Simulation summary

With rSCAN, we obtain for Ca1 Pb1 Pd2 Zr1 in Cmmm (at p = 1 GPa) a density of states within about 0.2 eV of the Fermi level of 0.477 states/eV per atom.
Calculations on Nb7 Pt6 in R-3m with PBEsol yield a density of 14.08 g/cm³, a mean distance to the nearest neighbour of 2.663 Å, a lattice constant a of 5.201 Å, a lattice constant c of 27.50 Å and a mean distance from the Pt site to its 12 nearest neighbours of 2.806 Å.
Calculations on Ge2 V1 in I4/mmm (at p = 3 GPa) with PBE yield a volume of 15 Å³/atom.
When ZrO2 (P21/c) is measured, the volume is 11.88 Å³/atom (diffraction). Calculations on monoclinic ZrO2 in P2_1/c with PBE yield a volume of 12 Å³/atom.